DFT results

the cesium germanide CsGe (C2/c, #15) (temperature: 300) was studied in Boltzmann equation in PET-MAD, on a structure that the potential relaxed and DFT didn't, where its relative weight of the Wigner coherence term in κ_lat at 300 K (BTE with an ML interatomic potential) equals 42.34 %, its MLIP-BTE ratio of four-phonon to total scattering for heat-conducting modes at T = 300 K equals 18.5 %, its MFP below which phonons contribute 50% of κ_lat at 300 K (ML potential, BTE) equals 5.3 nm, its lattice thermal conductivity along the a axis at 300 K from the Boltzmann transport equation with a machine learning interatomic potential equals 0.24 W/m-K, its BTE-calculated LTC along the b axis at 300 K using a machine-learning force field (MLFF) equals 0.22 W/m-K and its κL along c at 300 K (MLIP-BTE) equals 0.23 W/m-K.
CuCdBeGaTe4 (I-4, #82) (temperature: 300) was studied in Boltzmann equation in PET-MAD, on a structure that the potential relaxed and DFT didn't, where its relative weight of the Wigner coherence term in κ_lat at 300 K (BTE with an ML interatomic potential) equals 0.70 %, its MLIP-BTE ratio of four-phonon to total scattering for heat-conducting modes at T = 300 K equals 13.1 %, its MFP below which phonons contribute 50% of κ_lat at 300 K (ML potential, BTE) equals 200.9 nm, its lattice thermal conductivity along the a axis at 300 K from the Boltzmann transport equation with a machine learning interatomic potential equals 8.37 W/m-K, its BTE-calculated LTC along the b axis at 300 K using a machine-learning force field (MLFF) equals 8.37 W/m-K and its κL along c at 300 K (MLIP-BTE) equals 7.11 W/m-K.
Within Boltzmann equation in PET-MAD, on a structure that the potential relaxed and DFT didn't, GeO2 (P2/m, #10) (temperature: 300) is found to have a relative weight of the Wigner coherence term in κ_lat at 300 K (BTE with an ML interatomic potential) of 2.88 %, a MLIP-BTE ratio of four-phonon to total scattering for heat-conducting modes at T = 300 K of 2.3 %, a MFP below which phonons contribute 50% of κ_lat at 300 K (ML potential, BTE) of 59.4 nm, a lattice thermal conductivity along the a axis at 300 K from the Boltzmann transport equation with a machine learning interatomic potential of 16.81 W/m-K, a BTE-calculated LTC along the b axis at 300 K using a machine-learning force field (MLFF) of 43.78 W/m-K and a κL along c at 300 K (MLIP-BTE) of 19.58 W/m-K. When GeO2 (P42/mnm) is measured, the thermal conductivity is 52.9 W/(m K) (film, 1100 nm, along c, 300 K, time-domain thermoreflectance).
the silver lanthanum gold oxide AgLa2AuO6 (Pma2, #28) (temperature: 300) was studied in Boltzmann equation in PET-MAD, on a structure that the potential relaxed and DFT didn't, where its relative weight of the Wigner coherence term in κ_lat at 300 K (BTE with an ML interatomic potential) equals 3.57 %, its MLIP-BTE ratio of four-phonon to total scattering for heat-conducting modes at T = 300 K equals 3.4 %, its MFP below which phonons contribute 50% of κ_lat at 300 K (ML potential, BTE) equals 70.7 nm, its lattice thermal conductivity along the a axis at 300 K from the Boltzmann transport equation with a machine learning interatomic potential equals 9.81 W/m-K, its BTE-calculated LTC along the b axis at 300 K using a machine-learning force field (MLFF) equals 6.31 W/m-K and its κL along c at 300 K (MLIP-BTE) equals 6.29 W/m-K.
Within Boltzmann equation in PET-MAD, on a structure that the potential relaxed and DFT didn't, the magnesium arsenide MgAs2 (I4_122, #98) (temperature: 300) is found to have a relative weight of the Wigner coherence term in κ_lat at 300 K (BTE with an ML interatomic potential) of 1.14 %, a MLIP-BTE ratio of four-phonon to total scattering for heat-conducting modes at T = 300 K of 10.5 %, a MFP below which phonons contribute 50% of κ_lat at 300 K (ML potential, BTE) of 64.7 nm, a lattice thermal conductivity along the a axis at 300 K from the Boltzmann transport equation with a machine learning interatomic potential of 5.79 W/m-K, a BTE-calculated LTC along the b axis at 300 K using a machine-learning force field (MLFF) of 5.79 W/m-K and a κL along c at 300 K (MLIP-BTE) of 9.19 W/m-K.
Within Boltzmann equation in PET-MAD, on a structure that the potential relaxed and DFT didn't, the cesium magnesium telluride Cs2Mg8Te9 (Pm-3m, #221) (temperature: 300) is found to have a relative weight of the Wigner coherence term in κ_lat at 300 K (BTE with an ML interatomic potential) of 14.90 %, a MLIP-BTE ratio of four-phonon to total scattering for heat-conducting modes at T = 300 K of 5.4 %, a MFP below which phonons contribute 50% of κ_lat at 300 K (ML potential, BTE) of 54.4 nm, a lattice thermal conductivity along the a axis at 300 K from the Boltzmann transport equation with a machine learning interatomic potential of 0.76 W/m-K, a BTE-calculated LTC along the b axis at 300 K using a machine-learning force field (MLFF) of 0.76 W/m-K and a κL along c at 300 K (MLIP-BTE) of 0.76 W/m-K.
Within Boltzmann equation in PET-MAD, on a structure that the potential relaxed and DFT didn't, cristobalite-type BAsO4 (I-4, #82) (temperature: 300) is found to have a relative weight of the Wigner coherence term in κ_lat at 300 K (BTE with an ML interatomic potential) of 0.21 %, a MLIP-BTE ratio of four-phonon to total scattering for heat-conducting modes at T = 300 K of 9.1 %, a MFP below which phonons contribute 50% of κ_lat at 300 K (ML potential, BTE) of 75.3 nm, a lattice thermal conductivity along the a axis at 300 K from the Boltzmann transport equation with a machine learning interatomic potential of 43.92 W/m-K, a BTE-calculated LTC along the b axis at 300 K using a machine-learning force field (MLFF) of 43.92 W/m-K and a κL along c at 300 K (MLIP-BTE) of 36.94 W/m-K.
Within Boltzmann equation in PET-MAD, on a structure that the potential relaxed and DFT didn't, BaIn2Te4 (I422) (temperature: 300) is found to have a relative weight of the Wigner coherence term in κ_lat at 300 K (BTE with an ML interatomic potential) of 5.53 %, a MLIP-BTE ratio of four-phonon to total scattering for heat-conducting modes at T = 300 K of 13.4 %, a MFP below which phonons contribute 50% of κ_lat at 300 K (ML potential, BTE) of 16.6 nm, a lattice thermal conductivity along the a axis at 300 K from the Boltzmann transport equation with a machine learning interatomic potential of 0.77 W/m-K, a BTE-calculated LTC along the b axis at 300 K using a machine-learning force field (MLFF) of 0.77 W/m-K and a κL along c at 300 K (MLIP-BTE) of 1.98 W/m-K.
the lithium beryllium gallium telluride LiBe2GaTe4 (I-42m, #121) (temperature: 300) was studied in Boltzmann equation in PET-MAD, on a structure that the potential relaxed and DFT didn't, where its relative weight of the Wigner coherence term in κ_lat at 300 K (BTE with an ML interatomic potential) equals 0.54 %, its MLIP-BTE ratio of four-phonon to total scattering for heat-conducting modes at T = 300 K equals 9.5 %, its MFP below which phonons contribute 50% of κ_lat at 300 K (ML potential, BTE) equals 152.3 nm, its lattice thermal conductivity along the a axis at 300 K from the Boltzmann transport equation with a machine learning interatomic potential equals 14.09 W/m-K, its BTE-calculated LTC along the b axis at 300 K using a machine-learning force field (MLFF) equals 14.09 W/m-K and its κL along c at 300 K (MLIP-BTE) equals 15.94 W/m-K.
Within Boltzmann equation in PET-MAD, on a structure that the potential relaxed and DFT didn't, ZnGeN2 (Pna21) (temperature: 300) is found to have a relative weight of the Wigner coherence term in κ_lat at 300 K (BTE with an ML interatomic potential) of 0.40 %, a MLIP-BTE ratio of four-phonon to total scattering for heat-conducting modes at T = 300 K of 4.0 %, a MFP below which phonons contribute 50% of κ_lat at 300 K (ML potential, BTE) of 446.5 nm, a lattice thermal conductivity along the a axis at 300 K from the Boltzmann transport equation with a machine learning interatomic potential of 66.22 W/m-K, a BTE-calculated LTC along the b axis at 300 K using a machine-learning force field (MLFF) of 62.62 W/m-K and a κL along c at 300 K (MLIP-BTE) of 70.71 W/m-K.
VSO5 (P4/n, #85) (temperature: 300) was studied in Boltzmann equation in PET-OMat, on a structure that the potential relaxed and DFT didn't, where its relative weight of the Wigner coherence term in κ_lat at 300 K (BTE with an ML interatomic potential) equals 3.96 %, its MLIP-BTE ratio of four-phonon to total scattering for heat-conducting modes at T = 300 K equals 9.0 %, its MFP below which phonons contribute 50% of κ_lat at 300 K (ML potential, BTE) equals 23.5 nm, its lattice thermal conductivity along the a axis at 300 K from the Boltzmann transport equation with a machine learning interatomic potential equals 8.36 W/m-K, its BTE-calculated LTC along the b axis at 300 K using a machine-learning force field (MLFF) equals 8.36 W/m-K and its κL along c at 300 K (MLIP-BTE) equals 3.23 W/m-K.
Be3TeSe2 (I-4m2, #119) (temperature: 300, grain: 20) was studied in Boltzmann equation in PET-MAD, on a structure that the potential relaxed and DFT didn't, where its relative weight of the Wigner coherence term in κ_lat at 300 K (BTE with an ML interatomic potential) equals 0.18 %, its MLIP-BTE ratio of four-phonon to total scattering for heat-conducting modes at T = 300 K equals 7.2 %, its MFP below which phonons contribute 50% of κ_lat at 300 K (ML potential, BTE) equals 144.6 nm, its lattice thermal conductivity along the a axis at 300 K from the Boltzmann transport equation with a machine learning interatomic potential equals 55.21 W/m-K, its BTE-calculated LTC along the b axis at 300 K using a machine-learning force field (MLFF) equals 55.21 W/m-K and its κL along c at 300 K (MLIP-BTE) equals 32.65 W/m-K.
Within Boltzmann equation in PET-MAD, on a structure that the potential relaxed and DFT didn't, the zinc sulfide ZnS (F-43m, #216) (temperature: 300) is found to have a relative weight of the Wigner coherence term in κ_lat at 300 K (BTE with an ML interatomic potential) of 1.00 %, a MLIP-BTE ratio of four-phonon to total scattering for heat-conducting modes at T = 300 K of 23.0 %, a MFP below which phonons contribute 50% of κ_lat at 300 K (ML potential, BTE) of 411.7 nm, a lattice thermal conductivity along the a axis at 300 K from the Boltzmann transport equation with a machine learning interatomic potential of 44.33 W/m-K, a BTE-calculated LTC along the b axis at 300 K using a machine-learning force field (MLFF) of 44.33 W/m-K and a κL along c at 300 K (MLIP-BTE) of 44.33 W/m-K. Measurements on it find a thermal conductivity of 27 W/(m K) (m-ZnS grade) and a thermal conductivity of 27 W/(m K) (cubic, single crystal, undoped).
Within Boltzmann equation in PET-MAD, on a structure that the potential relaxed and DFT didn't, the lead titanium oxide Pb2TiO6 (Pbcn, #60) (temperature: 300, grain: 50) is found to have a relative weight of the Wigner coherence term in κ_lat at 300 K (BTE with an ML interatomic potential) of 11.85 %, a MLIP-BTE ratio of four-phonon to total scattering for heat-conducting modes at T = 300 K of 5.0 %, a MFP below which phonons contribute 50% of κ_lat at 300 K (ML potential, BTE) of 33.4 nm, a lattice thermal conductivity along the a axis at 300 K from the Boltzmann transport equation with a machine learning interatomic potential of 4.85 W/m-K, a BTE-calculated LTC along the b axis at 300 K using a machine-learning force field (MLFF) of 3.21 W/m-K and a κL along c at 300 K (MLIP-BTE) of 4.95 W/m-K.
SiO2 (C2/c, #15) (temperature: 300) was studied in Boltzmann equation in PET-MAD, on a structure that the potential relaxed and DFT didn't, where its relative weight of the Wigner coherence term in κ_lat at 300 K (BTE with an ML interatomic potential) equals 9.00 %, its MLIP-BTE ratio of four-phonon to total scattering for heat-conducting modes at T = 300 K equals 16.0 %, its MFP below which phonons contribute 50% of κ_lat at 300 K (ML potential, BTE) equals 13.2 nm, its lattice thermal conductivity along the a axis at 300 K from the Boltzmann transport equation with a machine learning interatomic potential equals 6.62 W/m-K, its BTE-calculated LTC along the b axis at 300 K using a machine-learning force field (MLFF) equals 5.14 W/m-K and its κL along c at 300 K (MLIP-BTE) equals 7.71 W/m-K. In experiments on SiO2 (α), the thermal conductivity is 12 W/(m K) (along c, 300 K). In experiments on SiO2 (α-quartz, P3121), the thermal conductivity is 6.5 W/(m K) (single crystal, in the basal plane).
LuVNi2SnSi (P-4m2) (temperature: 300) was studied in Boltzmann equation in PET-MAD, on a structure that the potential relaxed and DFT didn't, where its relative weight of the Wigner coherence term in κ_lat at 300 K (BTE with an ML interatomic potential) equals 1.09 %, its MLIP-BTE ratio of four-phonon to total scattering for heat-conducting modes at T = 300 K equals 2.7 %, its MFP below which phonons contribute 50% of κ_lat at 300 K (ML potential, BTE) equals 45.9 nm, its lattice thermal conductivity along the a axis at 300 K from the Boltzmann transport equation with a machine learning interatomic potential equals 10.56 W/m-K, its BTE-calculated LTC along the b axis at 300 K using a machine-learning force field (MLFF) equals 10.56 W/m-K and its κL along c at 300 K (MLIP-BTE) equals 8.84 W/m-K.